First-principles data

[DFT-LDA] CuCNO in #186: volume per atom = 11.1 A^3/atom
[MN12-SX] Pd2PtSc in #123: computed band-gap energy = 0.00 eV
[vdW-DF-cx] LuAu2 in P6/mmm, +1.2% uniaxial strain along [0001]: lowest optical phonon frequency at Γ (imaginary shown as negative) = 50.18 cm^-1
[LAK] YAlO2S in P4mm, -3.6% biaxial strain in the (001) plane, other dimensions held: E_onset (α = 10 μm⁻¹) = 5.109 eV, reflectivity R(λ = 589 nm) = 12.97 %, n at 589 nm = 2.126, k at 589 nm = 0.000, n at 193 nm = 2.736, k at 193 nm = 0.666
[WC] AgHBr2 in #140: elastic tensor component C11 = -1139 GPa, elastic tensor component C12 = 1251 GPa, elastic tensor component C13 = 29.96 GPa, elastic tensor component C33 = 49.65 GPa, elastic tensor component C44 = 0.46 GPa
[GGA-PBEsol] VTiHf2O8 in #25, -1.6% [010] uniaxial strain: computed band-gap energy = 0.00 eV
[AM05] TiNaS2 in #164, at 15 GPa: volume per atom = 15.2 A^3/atom [expt.: TiNaS2 (R-3m) at ambient pressure: volume 17.87 Å³/atom (diffraction)]
[GGA-PBEsol] Lu2OS2 in #14 (remark: doubtful): me* = 1.55 m_e
[GGA-PBEsol] IrCoW2 in #51, (010) in-plane biaxial strain of -2.25%: density of states within about 0.4 eV of the Fermi energy = 0.750 states/eV per atom, ΔE vs. the undeformed cell = 29.78 meV/atom, avg. in-plane stress (+ = tension) = -15.38 GPa
[r²SCAN] cubic FeF3 in #221, 90° spiral magnetic order: computed band-gap energy = 1.15 eV
[HSE] PbGe3C2 in #156, (11-20) in-plane biaxial strain of -1.5%: density of states within about 0.2 eV of the Fermi energy = 0.077 states/eV per atom
[DFT-LDA] monoclinic Nb12O29, (100) in-plane biaxial strain of +1.6%: density of states within about 0.4 eV of the Fermi energy = 0.174 states/eV per atom
[vdW-DF3-opt2] Ga4Hf5 in #193: volume per atom = 18.5 A^3/atom
[BEEF-vdW] 1T-TaS2: density of states within about 0.2 eV of the Fermi energy = 0.526 states/eV per atom, avg. Fermi velocity vF = 5.006 10⁵ m/s, G_Hill = 21.61 GPa, E_Hill = 52.94 GPa, elastic tensor component C11 = 152.7 GPa, elastic tensor component C12 = 31.47 GPa
[mBEEF] BiIn in #129, (110) in-plane biaxial strain of +0.8%: computed band-gap energy = 0.00 eV
[PET-OMAD-S (machine-learned potential)] HgCu2SiS2TeSe in #1 (remark: without LO-TO splitting): highest Γ-point phonon frequency = 469 cm^-1
[GGA-PBEsol] HfZnCdSe4 in #82: me* = 0.53 m_e
[r2SCAN+D3(BJ)] C4H8N10O8 in #2, at 6 GPa (remark: doubtful): me* = 3.73 m_e
[HSE] LaRbS2 in #166, lattice fixed to that of RbLaSe2: computed band-gap energy = 3.64 eV [expt.: LaRbS2 (R-3m): optical gap 3.84 eV (at room temperature, from photoluminescence excitation spectra, on an Eu-doped single crystal)]
[EAM (force field)] AgZrMg2 in #139: volume per atom = 20.3 A^3/atom
[r²SCAN] SrZrO3 in Cmcm, +1.8% shear strain between [100] and [001]: me* = 0.62 m_e
[GGA-PBEsol] FeNb4Ta3 in #123, antiferromagnetic order between adjacent (100) planes (remark: doubtful: differences from other cells or methods may come from unequal k-meshes, smearings or other settings): total energy with respect to the ferromagnetically initialised solution = 48.47 meV per Fe atom
[rev-vdW-DF2] Bi2CuLiO2S2 in #115: G_Hill = 39.24 GPa, E_Hill = 101.5 GPa, elastic tensor component C11 = 152.5 GPa, elastic tensor component C12 = 66.77 GPa, elastic tensor component C13 = 55.17 GPa
[PET-MAD-S 1.6 (machine-learned potential)] Sn2Zn2CaBa in #44, at 4 GPa: volume per atom = 26.3 A^3/atom
[HSE06+D3] C10H6Te2 in P-1, -1.2% biaxial strain in the (001) plane: a-axis length = 5.742 Å, b = 8.040 Å, c = 10.44 Å, mass density = 2.725 g/cc, ⟨dNN⟩ = 1.260 Å, shortest center-to-vertex distance in the H coordination polyhedron = 1.081 Å
[GGA-PBEsol] Au4Nb in #166: volume per atom = 17.1 A^3/atom
[MACE-MPA-0 (machine-learned potential)] ZnFe2CrO6 in R3: elastic tensor component C44 = 42.85 GPa, isotropic Poisson ratio (VRH) = 0.334, longitudinal acoustic velocity (polycrystalline average) = 6.348 km s⁻¹, transverse sound velocity vt of the polycrystalline aggregate = 3.171 km s⁻¹, Debye temperature ΘD from the average sound velocity = 483.6 K
[mBEEF] BiLaKCsS4 in #10, lattice fixed to that of CsKLaBiSe4 (remark: doubtful): me* = 0.44 m_e
[GGA-PBEsol] Sr2SnCl8 in C2/m (remark: doubtful): me* = 0.69 m_e
[vdW-DF-cx] COTe in #160, [11-20] axis strained by +2%, remaining dimensions unchanged: computed band-gap energy = 2.79 eV
[PBEsol+SOC] NiAgS2 in #194, (0001) in-plane biaxial strain of +1.5%: density of states within about 0.2 eV of the Fermi energy = 0.670 states/eV per atom
[PBEsol+DMFT] CV2 in #164, (11-20) in-plane biaxial strain of -2%: max. long-lived d moment (PM state) = 0.109 Bohr magnetons, largest instantaneous d-electron local moment = 1.761 Bohr magnetons, quasiparticle mass enhancement = 1.191